Computed values

formula, symmetry, system, functional, remark, cell volume per atom [Å³ per atom], observed
W2SSe3, P3m1, -, r2SCAN+rVV10, -, 20, -
TiGe2O6, C222, -, PBEsol, -, 18, -
tetragonal molybdenum disilicide, -, -, PBE, -, 14, volume = 13.42 Å³/atom (diffraction)
InNa3Se2, Pmmm, at 2 GPa, LDA, "doubtful: the k-mesh, or the interpolation on it, may be too coarse", 27, -
Mn3Fe3Ni4, P4/mmm, +1.2% uniaxial strain along [110], PET-OMat-S (machine-learned potential), -, 11, -
SnSi3O8, Pmm2, -2% uniaxial strain along [001], rigid-ion Morse (force field), -, 9, -
high-temperature clinoenstatite (MgSiO3), C2/c, +2% uniaxial strain along [010], rigid-ion Morse (force field), -, 11, unstrained MgSiO3 (Pbca): volume = 10.42 Å³/atom (diffraction)
NaCl-type indium arsenide, -, -0.8% biaxial strain in the (111) plane, PBEsol, -, 22, unstrained InAs (F-43m): volume = 27.79 Å³/atom (diffraction)
Li6InAuS4, R-3, -, PET-OMat-S (machine-learned potential), -, 19, -
BaMgSe2, R-3m, at 2 GPa, PBE, -, 27, -
LiCuInS3, Imm2, at 4.5 GPa, PET-OMAD-S (machine-learned potential), -, 17, -
aluminum, -, -, r2SCAN, -, 16, volume = 16.41 Å³/atom (diffraction)
TaNiH, Amm2, -, PBE, -, 10, -
Sn2GeSi, C2/m, +4.5% biaxial strain in the (100) plane, PET-MAD-S 1.6 (machine-learned potential), -, 30, -
GaAlB2N4, P-6m2, -, PBE+D3(BJ), -, 11, -
KScZr2O6, Pmm2, at 12 GPa, vdW-DF2, -, 14, -